DFT results

Crystal & Space group & Case & experiment & Theory & Electron-phonon coupling constant λ \\
\hline
WMo3Re4 & Pmm2 & - & - & linear response in r2SCAN & 1.46 \\
NiPd3Si4 & P2_1/m & - & - & linear response in r2SCAN & 0.35 \\
ScIn2S4 & Cmmm & - & - & linear response in r2SCAN & 0.35 \\
Zr5NbN6 & C2/m & - & - & linear response in r2SCAN & 1.25 \\
scandium nickel borocarbide (ScNi2B2C) & I4/mmm & - & - & linear response in r2SCAN & 1.30 \\
TiNb3 & P2/m & - & - & linear response in r2SCAN & 1.33 \\
CuRhSe4 & P2_1/c & spin-orbit: if heavy & - & linear response in r2SCAN & 0.38 \\
Ti3MoC3 & Cmcm & - & - & linear response in r2SCAN & 0.36 \\
ZrNb2C3 & Immm & - & - & linear response in PBEsol & 0.62 \\
ScMo2C2H & Imm2 & spin-orbit: if heavy & - & linear response in r2SCAN & 0.78 \\
hexagonal niobium diboride & - & - & electron–phonon coupling constant 0.36 (polycrystal, by McMillan's formula, McMillan formula from calorimetric Tc and Debye temperature) & linear response in r2SCAN & 0.81 \\
SrPt2B2C & I4/mmm & - & - & linear response in r2SCAN & 0.24 \\
delta-niobium dihydride & - & spin-orbit: if heavy & - & linear response in r2SCAN & 0.45 \\